DFT results

compound & symmetry & system & functional & remark & result & measured \\
\hline
zincblende aluminum monophosphide & F-43m & vanadium substitutional on Al, 1-in-27 replacement & RS-DDH & - & total magnetic moment per cell 2 μ_B; maximum local spin moment 1.897 μ_B & - \\
rhombohedral perovskite LaCuO₃ & - & Ra substitutional on La, with 25% radium & r2SCAN+SOC & - & density of states within about 0.4 eV of the Fermi energy 0.284 states/eV per atom & - \\
hexagonal CsY₂TlSe₄ & P-6m2 & (11-20) surface, d_slab = 10.3 Å & HSEsol & - & ionisation energy 4.57 eV & - \\
rhombohedral Sc₆MnZnN₂ & R32 & - & MACE-MPA-0 (machine-learned potential) & - & mean atomic volume 16.9 Å³ per atom & - \\
HfTi3C2N2 & P4/mmm & Ru substituting for Ti (next to 4 C and 2 N), 1 in 12 & DFT (LDA) & - & density of states within about 0.4 eV of the Fermi energy 0.354 states/eV per atom & - \\
Pt3Cu4 & I4/mmm & (100) surface, 4.1 Å film & BEEF-vdW & - & electron work function 5.07 eV & - \\
orthorhombic LuFeO3 & Pnma & - & DFT-PBEsol & doubtful & mean atomic volume 10.2 Å³ per atom & volume = 10.94 Å³/atom (diffraction) \\
SrLaO4 & Cm & - & r2SCAN+D3(BJ)-ATM & - & mean atomic volume 16.0 Å³ per atom & - \\